First-principles data

HSE06 predicts that In3AlP2As2 (C2, monoclinic) has a calculated largest E_g near the Fermi energy of 1.479 eV and a calculated energy separation between the highest filled and lowest empty states of 1.479 eV.

HSE06 gives a substitutional Cr impurity at the Mn site (Cr_{Mn}) in sodium manganate(VII) (NaMnO4) (P2_1/c, monoclinic) (1-in-4 replacement) a calculated largest E_g near the Fermi energy of 2.449 eV, a calculated energy separation between the highest filled and lowest empty states of 2.449 eV, a cell spin magnetic moment of 1 μB and a largest single-site spin moment (m_max) of 0.680 μB.

GW (G₀W₀@r2SCAN) predicts that MgSn2O5 (Cmc2_1, orthorhombic) has a calculated largest E_g near the Fermi energy of 4.000 eV and a calculated energy separation between the highest filled and lowest empty states of 4.000 eV.

Measurements on undoped CaMoO4 (I41/a) find a band gap of 3.87 eV (powder, optical band gap). SCAN+rVV10 gives a substitutional In impurity at the Ca site (In_{Ca}) in scheelite-type calcium molybdenum oxide (I4_1/a, tetragonal) (1-in-4 replacement) a calculated largest E_g near the Fermi energy of 3.067 eV and a calculated energy separation between the highest filled and lowest empty states of 0.000 eV.

Experimentally, Cd0.75Zn0.25O (alloy, Fm-3m) has an optical gap of 2.8 eV. LC-ωPBE gives ordered Cd0.75Zn0.25O (Pmn2_1, orthorhombic) a calculated largest E_g near the Fermi energy of 6.459 eV and a calculated energy separation between the highest filled and lowest empty states of 6.459 eV.

HSE06 predicts that a substitutional Sb impurity at the Ca site (Sb_{Ca}) in cubic pyrochlore calcium pyrotantalate (1-in-8 replacement) has a calculated largest E_g near the Fermi energy of 2.422 eV, a calculated energy separation between the highest filled and lowest empty states of 0.044 eV, a cell spin magnetic moment of 1 μB and a largest single-site spin moment (m_max) of 0.183 μB.

HSE06 predicts that a substitutional In impurity at the Pb site (In_{Pb}) (site 1 of 2) in Pb3SnO6 (R-3, rhombohedral) (16.7% In doping) has a calculated largest E_g near the Fermi energy of 1.404 eV, a calculated energy separation between the highest filled and lowest empty states of 0.318 eV, a cell spin magnetic moment of 1 μB and a largest single-site spin moment (m_max) of 0.117 μB.

SG4 gives Ti2PtNiSi2 (R3m) a calculated largest E_g near the Fermi energy of 0.859 eV and a calculated energy separation between the highest filled and lowest empty states of 0.859 eV.